{"formula": "KHBr2", "sg": "No. 166", "case": "lattice fixed to that of KHCl2", "xc": "PBEsol", "εs": 5.0}
{"formula": "Mg2SnS3O", "sg": "Cm", "xc": "r2SCAN", "remark": "doubtful", "εs": 10.2}
{"formula": "CuBC4N4", "sg": "P-43m", "case": "+2.4% biaxial strain in the (111) plane, other dimensions held", "xc": "r2SCAN", "εs": 3.2}
{"formula": "scheelite strontium tungstate", "case": "under uniaxial strain of +1.6% in the [110] direction", "xc": "r2SCAN", "εs": 8.8, "measured": "unstrained SrWO4 (I41/a): static permittivity 8.6 (powder, microwave permittivity measurement)"}